First-principles data

Formula; Symmetry; Method; Result; experiment
BaMn2P2; I4/mmm, no. 139; BEEF-vdW; "isotropic shear modulus 35.6 GPa; isotropic Young's modulus 86.4 GPa; isotropic Poisson's ratio 0.211; elastic constant C11 114 GPa; elastic constant C12 14.5 GPa; elastic constant C13 27.4 GPa"; -
LuMnO3; P63cm; r2SCANh; "isotropic shear modulus 83.6 GPa; isotropic Young's modulus 218 GPa; isotropic Poisson's ratio 0.300; elastic constant C11 248 GPa; elastic constant C12 128 GPa; elastic constant C13 135 GPa"; -
rock salt RbF; Fm-3m, no. 225; r2SCAN+D4; "isotropic shear modulus 14.3 GPa; isotropic Young's modulus 37.2 GPa; isotropic Poisson's ratio 0.300; elastic constant C11 66.9 GPa; elastic constant C12 13.0 GPa; elastic constant C13 13.0 GPa"; shear modulus 12.7 GPa (single crystal, Voigt-Reuss-Hill average of single-crystal constants), Young's modulus 33.35 GPa (NaCl structure, polycrystal, 298 K, Voigt-Reuss-Hill average of single-crystal constants, from single-crystal elastic constants), Poisson's ratio 0.299 (rock salt, 295 K, Hill average of single-crystal constants, ultrasonic pulse), C11 57 GPa (rock salt, single crystal), C12 13.95 GPa (NaCl structure, single crystal, 298 K, adiabatic, ultrasonic)
orthorhombic GdFeO3; -; PBE+U; "isotropic shear modulus 75.5 GPa; isotropic Young's modulus 197 GPa; isotropic Poisson's ratio 0.305; elastic constant C11 269 GPa; elastic constant C12 128 GPa; elastic constant C13 127 GPa"; -
B6O; R-3m; revPBE+D3; "isotropic shear modulus 212 GPa; isotropic Young's modulus 488 GPa; isotropic Poisson's ratio 0.151; elastic constant C11 596 GPa; elastic constant C12 129 GPa; elastic constant C13 49.9 GPa"; shear modulus 203 GPa (ceramic, 298 K, with <1% boron, extrapolated to zero porosity), Young's modulus 470 GPa (ceramic, 298 K, with <1% boron, extrapolated to zero porosity)
Ni3V2O8; Cmce, no. 64; optB86b-vdW; "isotropic shear modulus 64.6 GPa; isotropic Young's modulus 168 GPa; isotropic Poisson's ratio 0.299; elastic constant C11 220 GPa; elastic constant C12 97.5 GPa; elastic constant C13 94.0 GPa"; -
Co3O4; Fd-3m, no. 227; MS2; "isotropic shear modulus 88.5 GPa; isotropic Young's modulus 235 GPa; isotropic Poisson's ratio 0.327; elastic constant C11 312 GPa; elastic constant C12 183 GPa; elastic constant C13 183 GPa"; shear modulus 83.7 GPa (polycrystal, 295 K, resonant ultrasound spectroscopy), Young's modulus 219 GPa (polycrystal, 295 K, resonant ultrasound spectroscopy), Poisson's ratio 0.308 (polycrystal, 295 K, resonant ultrasound spectroscopy)
cubic perovskite KNiF3; -; PBE+D3; "isotropic shear modulus 40.7 GPa; isotropic Young's modulus 104 GPa; isotropic Poisson's ratio 0.281; elastic constant C11 150 GPa; elastic constant C12 44.3 GPa; elastic constant C13 44.3 GPa"; shear modulus 45.6 GPa (VRH average of elastic constants of Rousseau et al.), Poisson's ratio 0.273 (cubic perovskite, 298 K, Hill average of measured single-crystal elastic constants, ultrasonic pulse)
inverse spinel NiFe2O4; Imma, no. 74; B3LYP; "isotropic shear modulus 78.6 GPa; isotropic Young's modulus 207 GPa; isotropic Poisson's ratio 0.316"; NiFe2O4 (Fd-3m): shear modulus 73.4 GPa (polycrystal, 298 K), Young's modulus 180 GPa, Poisson's ratio 0.327 (polycrystal, 298 K)
BeAlSiO4(OH); P21/c, no. 14; SCAN; "isotropic shear modulus 102 GPa; isotropic Young's modulus 251 GPa; isotropic Poisson's ratio 0.237; elastic constant C11 300 GPa; elastic constant C12 89.7 GPa; elastic constant C13 108 GPa"; -
iodargyrite (AgI); -; r2SCAN+D4; "isotropic shear modulus 4.49 GPa; isotropic Young's modulus 12.8 GPa; isotropic Poisson's ratio 0.430; elastic constant C11 36.7 GPa; elastic constant C12 28.5 GPa; elastic constant C13 26.2 GPa"; shear modulus 4.4 GPa (β), Young's modulus 12 GPa (β), Poisson's ratio 0.4 (β), C11 29.3 GPa (β, single crystal, 298 K, constant electric field), C12 21.3 GPa (β, single crystal, 298 K, constant electric field), C13 19.6 GPa (β, single crystal, 298 K, constant electric field)
hP12-WB2; -; r2SCAN+D3; "isotropic shear modulus 245 GPa; isotropic Young's modulus 594 GPa; isotropic Poisson's ratio 0.212; elastic constant C11 637 GPa; elastic constant C12 150 GPa; elastic constant C13 201 GPa"; -
Be2SiO4; R-3; r2SCAN; "isotropic shear modulus 103 GPa; isotropic Young's modulus 261 GPa; isotropic Poisson's ratio 0.268; elastic constant C11 329 GPa; elastic constant C12 137 GPa; elastic constant C13 88.9 GPa"; shear modulus 98.9 GPa (isotropic average of measured elastic constants), C11 341.9 GPa, C12 148 GPa, C13 136 GPa (phenacite, single crystal, 298 K)
quartz-type GaAsO4; -; BLYP; "isotropic shear modulus 22.6 GPa; isotropic Young's modulus 55.3 GPa; isotropic Poisson's ratio 0.225; elastic constant C11 53.4 GPa; elastic constant C12 18.1 GPa; elastic constant C13 21.9 GPa"; C11 59.32 GPa (single crystal, Brillouin spectroscopy), C12 21.1 GPa (single crystal, Brillouin spectroscopy)
NaCrSi2O6 pyroxene; -; PBE0; "isotropic shear modulus 80.5 GPa; isotropic Young's modulus 201 GPa; isotropic Poisson's ratio 0.249; elastic constant C11 226 GPa; elastic constant C12 93.3 GPa; elastic constant C13 59.6 GPa"; -
AuIn2; Fm-3m, no. 225; rev-vdW-DF2; "isotropic shear modulus 18.0 GPa; isotropic Young's modulus 48.8 GPa; isotropic Poisson's ratio 0.360; elastic constant C11 80.5 GPa; elastic constant C12 46.9 GPa; elastic constant C13 46.9 GPa"; -